First-principles data

compound	space group	case	functional	atomic volume [Å³ per atom]	experiment
titanium tantalum niobium oxide (TiTa2NbO8)	Immm, #71	P = 4 GPa	DFT-PBEsol	11.2	-
titanium platinum nickel silicide (Ti4Pt3NiSi8)	Pm, #6	+1% axial strain in the [001] direction	PET-OMat-S (machine-learned potential)	15.4	-
platinum molybdenum sulfide (PtMoS4)	P2/m, #10	P = 0.5 GPa	rev-vdW-DF2	18.3	-
Pt2GeSi	Pmn21, #31	under biaxial strain of -1% in the (010) plane	SevenNet-l3i5 (machine-learned potential)	16.1	-
Sc4Se3Te3	P2/m	-	PBE+D3(BJ)	25.7	-
GeBi2S2Te2	I-4m2, #119	-	DFT (r2SCAN)	29.9	-
Sn2SSe	R-3m, #166	-	DFT (r2SCAN)	25.7	-
lead cadmium arsenide (Pb2CdAs2)	Cmc21, #36	-	PET-OMat-S (machine-learned potential)	28.6	-
MgHgSe2	P-4m2	-	PBEsol+D3(BJ)	26.5	-
TaSbO5	P2/m	+2.4% biaxial strain in the (001) plane	PET-MAD-S 1.6 (machine-learned potential)	12.7	-
titanium tantalum silicide (TiTa2Si6)	C222, #21	-3% axial strain in the [010] direction	DFT-PBEsol	13.9	-
Li7Ge2	Cmmm	-	DFT-PBE	15.2	-
simple cubic Sb	-	-	PET-MAD-S 1.6 (machine-learned potential)	29.3	volume 31.55 Å³/atom (diffraction)
titanium tantalum molybdenum silicide (Ti2TaMoSi4)	Pmm2, #25	-	DFT-PBE	15.2	-
In3SbBi2	Pmm2, #25	under biaxial strain of -1% in the (001) plane	PBE+D3	30.3	-
Re2AgIn intermetallic	P4/mmm, #123	-	DFT (r2SCAN)	16.6	-
calcium phosphide (CaP6)	Pm-3m, #221	-	DFT (r2SCAN)	27.7	-
sodium lithium chromium fluoride (NaLiCr2F8)	Immm, #71	-	MACE-MPA-0 (machine-learned potential)	12.8	-
Ga2PAs	P-4m2	-	DFT-PBEsol	21.3	-
manganese iron titanium oxide (MnFeTi4O8)	F-43m, #216	-	SevenNet-0 (machine-learned potential)	11.4	-
Al4P3As	Pm, #6	under biaxial strain of -0.75% in the (100) plane	GFN1-xTB (tight binding)	21.2	-
potassium thallium scandium bromide (K2TlScBr6)	Fm-3m, #225	-	DFT-PBEsol	36.9	-
SbSe3	P4/mmm, #123	-	DFT (r2SCAN)	24.3	-
GeSiO4	Cmmm, #65	-0.8% axial strain in the [100] direction	PBE+D3	8.8	-